Calculated properties

Formula	Space group	Method	Remark	V/N [Å³/atom]	experimental value
thallium gallium ditelluride	I4/mcm	rev-vdW-DF2	-	31	volume = 30.48 Å³/atom (diffraction)
zinc-blende CdS	F-43m	SCAN	-	25	volume = 24.81 Å³/atom (diffraction)
chromium heminitride	P-31m	BEEF-vdW	-	10	volume = 9.97 Å³/atom (diffraction)
Cu3SbSe4	I-42m	MS2	-	22	volume = 22.59 Å³/atom (diffraction)
thallium lead triiodide	Cmcm	PBE+D3	D3 may have made this false	42	volume = 40.81 Å³/atom (diffraction)
NaCrSi2O6	C2/c	hybrid DFT (HSE06)	-	11	volume = 10.47 Å³/atom (diffraction)
manganese dibromide	P-3m1	DFT (r2SCAN)	-	28	-
orthorhombic perovskite lanthanum scandium oxide	-	HSEsol	-	13	volume = 13.31 Å³/atom (diffraction)